Formula, Symmetry, System, Method, Remark, Result
(010)-oriented VO surface, "Pmmn, orthorhombic", -, r2SCAN+U, -, surface energy γ 1.36 J/m2
Cu2CdSiTeSe3, "Cm, monoclinic", -, HSE06 hybrid DFT, -, heat of formation -0.46 eV per atom
AgW23N48, "C2, monoclinic", -, r2SCAN meta-GGA, the magnetic order is undecided, max. atomic moment 0.33 Bohr magnetons; μ0M 0.02 T; magnitude of the spin polarization at the Fermi level 90 %; magnetic energy difference ΔE = E_other − EFM (lowest-energy other order) 0.0 meV per magnetic atom
Gd5MgAl4, "P4/mmm, tetragonal", -, r2SCAN meta-GGA, -, theoretical density 6.15 g cm⁻³; formation energy with respect to competing phases 60 meV atom⁻¹; cohesive energy Ec 3.96 eV per atom; N(EF) 0.50 per eV per atom
SrCd2As2, "P-3m1, trigonal", -, r2SCAN meta-GGA, -, heat of formation -0.79 eV per atom
Pb2Bi2Se5, "P-3m1, trigonal", -, vdW-DF-cx, -, V/N 28.5 A^3/atom
GeAsSe, Pnna, (001) surface, RPBE, "on (001), nearest to As", DFT-RPBE CO2 dissociation barrier starting from the gas-phase molecule 3.368 eV; RPBE dissociative adsorption energy of CO2 (adjacent fragments) 2.61 eV; ETS for CO2 dissociation in RPBE 3.37 eV
TlCaBr3, "Cmcm, orthorhombic", -, r2SCAN+rVV10, -, theoretical density 5.06 g cm⁻³; formation energy with respect to competing phases -22 meV atom⁻¹; cohesive energy Ec 3.58 eV per atom
(10-10)-oriented La7Pd3 surface, "P6_3mc, hexagonal", -, RPBE, -, RPBE-calculated hydrogen adsorption energy ΔE_H* -0.619 eV; *CO adsorption energy ΔE from RPBE -2.65 eV; ΔE_H* − ΔE_CO* from RPBE 2.03 eV
BiCo2O6, P-31m, (11-22) surface, RPBE, relaxed again to a volume 10% larger than its try's, RPBE-calculated hydrogen adsorption energy ΔE_H* -1.74 eV; *OOH adsorption energy ΔE from RPBE 4.494 eV; ΔE_H* − ΔE_OOH* from RPBE -6.23 eV
(110)-oriented HgZn3Se4 surface, "I-42m, tetragonal", -, r2SCAN+rVV10, -, surface energy γ 0.48 J/m2
SrIrGa3, "Cmcm, orthorhombic", -, r2SCAN meta-GGA, -, V/N 20.0 A^3/atom
Ca2InCl5, P21/c, -, "a hybrid's calculation of manganese's light (HSE06 ΔSCF on r2SCAN+U's structure, scaled to measurement)", -, Mn²⁺ photoluminescence (PL) energy 2.07 eV
IrIn6, "P4/mmm, tetragonal", -, r2SCAN meta-GGA, -, V/N 24.1 A^3/atom
LiBeN, P21/c, -, HSE06 hybrid DFT, -, calculated minimum direct band gap 4.15 eV
ordered inverse spinel Zn2SnO4, "P4_122, tetragonal", -, r2SCAN+rVV10, -, V/N 11.5 A^3/atom
stannite CuZn2InS4, "I-42m, tetragonal", -, r2SCAN meta-GGA, -, elastic shear modulus 31 GPa; elastic modulus 83 GPa
1T-TiS2, "P-3m1, trigonal", Al in an interstitial position (Al_i), "the study of a defect (r2SCAN+rVV10, against HSE06's band edges)", -, "defect formation energy for a midgap Fermi level, minimized over the allowed atomic chemical potentials -0.33 eV; midgap interstitial formation energy E_form relative to the elemental phase -2.40 eV"
La2Ir4ZnGe3, "P-4m2, tetragonal", -, r2SCAN meta-GGA, -, V/N 18.6 A^3/atom
Cu2GeTeS2, "Imm2, orthorhombic", -, r2SCAN meta-GGA, -, net magnetic moment μ 0.00 μ_B/atom
Ca3MoO6, R-3, (21-34) surface, r2SCAN meta-GGA, -, ionization energy 4.58 eV
Ti5ZnSb2, I4/mcm, -, r2SCAN meta-GGA, -, elastic shear modulus 71 GPa; elastic modulus 180 GPa
Sc3TaO6, "Ia-3, cubic", -, r2SCAN meta-GGA, -, V/N 11.9 A^3/atom
RbAgZrS3, "Cmc2_1, orthorhombic", -, r2SCAN meta-GGA, -, V/N 24.8 A^3/atom